Simulation summary

Q: What does PBEsol give for intermetallic ZrPtIn5 (P4/mmm)?
A: The wavenumber of the lowest-lying optical phonon at the Brillouin zone centre (negative if imaginary) is 65.94 1/cm, the basal-plane ρ_e-ph at 300 K is 42.99 μΩ cm, the c-axis electron-phonon resistivity at 300 K is 81.97 μΩ cm, the electron-phonon coupling parameter is 1.078 and the electron mean free path λ (300 K) is 3.100 nm.

Task: estimate the PBEsol result for sodium scandium manganese chloride (NaScMnCl6) (P312).
Answer: atomic volume 24.1 Å³/atom

Q: What does MACE-MPA-0 (machine-learned potential) give for barium yttrium lutetium oxide (Ba4YLu3O10) (C2)?
A: The E_f is -3.27 eV per atom.

Q: What does PET-OMAD-S (machine-learned potential) give for intermetallic Pt2CuGa (I4/mmm)?
A: The Hill shear modulus is 68.45 GPa, the Young's modulus E in the Hill approximation is 184.2 GPa, the C11 is 277.1 GPa, the C12 is 164.8 GPa, the C13 is 165.2 GPa and the C33 is 250.2 GPa.

In experiments on GaN (P63mc) at ambient pressure, the volume is 11.52 Å³/atom (diffraction).
Q: What does Tersoff (force field) give for cubic gallium nitride (pressurized to 8 GPa)?
A: The atomic volume is 11.0 Å³/atom.

Q: What does LDA give for NaAlPoTe (Ima2)?
A: The electron effective mass is 0.28 m_e.

Q: What does PET-OMat-S (machine-learned potential) give for In2GaNSb2 (P3m1) (+1.5% biaxial strain in the (11-20) plane)?
A: The E(ε) − E(0) is 2.771 meV per atom and the half-trace of the in-plane stress tensor (compression negative) is 1.062 GPa.

Q: What does MACE-MPA-0 (machine-learned potential) give for Ga3Al2P4Bi (R3m)?
A: The E_f is -0.37 eV per atom.

Task: estimate the TASK result for Cd3SnS3Te (R3m) (with the lattice vectors of Cd3ZnS3Te).
Answer: calculated lowest direct band-gap energy E_dir 1.879 eV

Task: estimate the SevenNet-l3i5+D3(BJ) (machine-learned potential) result for MgZn3F8 (Immm).
Answer: compression modulus 102 GPa

Task: estimate the PBEsol result for AuScS2 (R-3m).
Answer: compression modulus 70 GPa

Task: estimate the PBEsol result for Li4AuI2Cl (P2/m).
Answer: Θ_D (elastic) 215.6 K